{"compound": "ordered W0.5Mo0.5S2", "system": "nanosheet, -2% uniaxial strain along the shortest lattice vector", "method": "LAK", "calculated band gap Eg [eV]": 2.0}
{"compound": "ordered Sn0.5Si0.5O2", "space_group": "P2_1, #4", "method": "DFT-PBEsol", "CBM effective mass [m0]": 0.53}
{"compound": "Ba2Pd4PSb3", "space_group": "P4mm, #99", "method": "PET-OMat-S (machine-learned potential)", "lowest optical-branch frequency at the BZ center (negative for an imaginary mode) [cm-1]": 38.54}
{"compound": "SiSn", "space_group": "Imm2", "method": "PET-OMAD-S (machine-learned potential)", "bulk modulus B0 [GPa]": 53}
{"compound": "TiZr2O6 (titanium zirconium oxide)", "space_group": "Immm, #71", "method": "DFT (LDA)", "calculated smallest direct gap [eV]": 1.815}
{"compound": "Li2NiW2O8 (lithium nickel tungsten oxide)", "space_group": "P-1, #2", "system": "biaxially strained by -1% in the (010) plane", "method": "LDA+U", "highest spin magnetic moment among all atomic sites [μB]": 1.770, "lab value": "unstrained Li2NiW2O8 (triclinic, P-1): ordered moment = 1.8 μB (for Ni, 1.5 K, neutron powder diffraction)"}
{"compound": "AlBN2", "space_group": "P3m1, #156", "system": "under 2 GPa", "method": "HSE06@PBE", "calculated band gap Eg [eV]": 5.5}
{"compound": "zinc-blende FeN", "method": "DFT-PBEsol", "remark": "without LO-TO splitting", "ω_max(Γ) [cm-1]": 650}
{"compound": "VMn2AlO6 (vanadium manganese aluminum oxide)", "space_group": "R3, #146", "method": "DFT-r2SCAN", "remark": "not the ground state", "highest spin magnetic moment among all atomic sites [μB]": 3.827}
{"compound": "IrNi3Sn4", "space_group": "R3m", "method": "RPBE", "formation enthalpy [eV per atom]": 0.0}
{"compound": "Na4LiCoO4 (sodium lithium cobalt oxide)", "space_group": "Pmn2_1, #31", "method": "DFT-r2SCAN", "highest spin magnetic moment among all atomic sites [μB]": 2.860}
{"compound": "intermetallic Ag3Au", "space_group": "Pm-3m, #221", "system": "lattice parameters set to Ag3In values", "method": "optB88-vdW", "remark": "without LO-TO splitting", "ω_max(Γ) [cm-1]": 145}
{"compound": "WC-type CrC", "space_group": "P-6m2, #187", "system": "biaxially strained by -1% in the (0001) plane", "method": "rSCAN", "density of states within about 0.2 eV of the Fermi energy [states/eV per atom]": 0.289, "average Fermi velocity [10⁵ m/s]": 3.897, "ΔE vs. the undeformed cell [meV per atom]": 3.934, "average in-plane normal stress (+ tensile, − compressive) [GPa]": -7.428}
{"compound": "monoclinic BaBiO3", "space_group": "C2/m, #12", "system": "sheared by +6.75% between the [010] and [001] axes", "method": "DFT-PBEsol", "ΔE vs. the undeformed cell [meV per atom]": 10.33, "σ_shear [GPa]": 3.362}
{"compound": "Pt3Zn3Sn2", "space_group": "Pmm2", "system": "+2% uniaxial strain along [100]", "method": "DFT (LDA)", "density of states within about 0.2 eV of the Fermi energy [states/eV per atom]": 0.298}
{"compound": "zinc-blende CdTe", "space_group": "F-43m", "system": "+2.4% uniaxial strain along [110], other dimensions held", "method": "DFT-r2SCAN", "CBM effective mass [m0]": 0.09, "lab value": "unstrained CdTe (zincblende, F-43m): electron mass = 0.1 m_e (300 K)"}
{"compound": "ScMn2OsB4 (scandium manganese osmium boride)", "space_group": "Cmcm, #63", "method": "DFT-PBE", "formation enthalpy [eV per atom]": -0.4}
{"compound": "ordered AlSb0.75As0.25", "space_group": "P-43m, #215", "method": "DFT-r2SCAN", "harmonic average of the effective mass of holes over crystal directions [m0]": 0.206}
{"compound": "Ta3SbN4O4", "space_group": "Cm, #8", "method": "PET-OMat-S (machine-learned potential)", "V/N [Å³ per atom]": 14}
{"compound": "Na3Cl2F", "space_group": "I4/mmm", "method": "DFT-PBEsol", "lowest optical-branch frequency at the BZ center (negative for an imaginary mode) [cm-1]": -99.14, "ε∞ (isotropic average)": 2.368, "static refractive index n(0) averaged over directions": 1.539, "birefringence n∥ − n⊥ relative to the optic axis": -0.019}
{"compound": "intermetallic CuIn4", "space_group": "C2/m, #12", "method": "PET-MAD-S 1.6 (machine-learned potential)", "remark": "doubtful: it relaxed to a cell whose proportions differ from the given one's by over 8%", "shear modulus (VRH average) [GPa]": 4.43, "Hill-averaged Young's modulus [GPa]": 12.89, "Poisson's ratio νH in the Hill approximation": 0.454, "longitudinal wave velocity of the polycrystalline aggregate [km s⁻¹]": 2.631, "vt (polycrystal) [km s⁻¹]": 0.761, "Debye temperature from elastic wave velocities [K]": 91.24}
{"compound": "SrZrNi4P4 (strontium zirconium nickel phosphide)", "space_group": "C2/m, #12", "system": "under 9 GPa", "method": "DFT-PBE", "density of states within about 0.2 eV of the Fermi energy [states/eV per atom]": 0.311}
{"compound": "intermetallic AgNi2Sn", "space_group": "Fm-3m, #225", "method": "SevenNet-l3i5 (machine-learned potential)", "c11 [GPa]": 125.6, "c12 [GPa]": 129.1, "c44 [GPa]": 48.41}
{"compound": "MoReS4 (molybdenum rhenium sulfide)", "space_group": "Pm, #6", "method": "PBE+D3(BJ)", "V/N [Å³ per atom]": 17}
{"compound": "PbSrRu2O6 (lead strontium ruthenium oxide)", "space_group": "Fm-3m, #225", "method": "vdW-DF-cx", "magnetization M [Bohr magnetons per atom]": 0.3}
{"compound": "TaN", "space_group": "P63/mmc", "system": "on the lattice of MoN", "method": "SCAN", "density of states within about 0.2 eV of the Fermi energy [states/eV per atom]": 0.249}
{"compound": "ordered Al0.5In0.5N", "space_group": "R-3m, #166", "method": "PET-OMAD-S+D3(BJ) (machine-learned potential)", "V/N [Å³ per atom]": 10}
{"compound": "Hf2TiNiSi4 (hafnium titanium nickel silicide)", "space_group": "Pm, #6", "system": "sheared by +3.6% between the [100] and [010] axes", "method": "DFT-r2SCAN", "mean NN distance [Å]": 2.420, "d_min(Ni–first shell) [Å]": 2.224, "longest Ni–neighbour distance in the first coordination sphere [Å]": 2.283}
{"compound": "TaNbAsP", "space_group": "Imm2", "system": "at 7.5 GPa", "method": "DFT-PBE", "lattice constant a [Å]": 3.352, "lattice parameter b [Å]": 3.384, "c-axis length [Å]": 11.41, "crystal density [g/cc]": 9.744, "mean NN distance [Å]": 2.534}
{"compound": "V2WMoTe8 (vanadium tungsten molybdenum telluride)", "space_group": "P-6m2, #187", "method": "DFT-PBE", "density of states within about 0.4 eV of the Fermi energy [states/eV per atom]": 0.314, "spin polarization near EF [%]": -15.89, "highest spin magnetic moment among all atomic sites [μB]": 1.311}
{"compound": "PbSi3C4", "space_group": "P3m1", "system": "+1.5% uniaxial strain along [11-20]", "method": "MACE-MPA-0 (machine-learned potential)", "ΔE vs. the undeformed cell [meV per atom]": 2.413, "axial stress under uniaxial loading (tensile positive) [GPa]": 4.114}
{"compound": "In2GaAs3 (indium gallium arsenide)", "space_group": "P3m1, #156", "system": "biaxially strained by +3% in the (0001) plane", "method": "r2SCAN+D4", "V/N [Å³ per atom]": 27}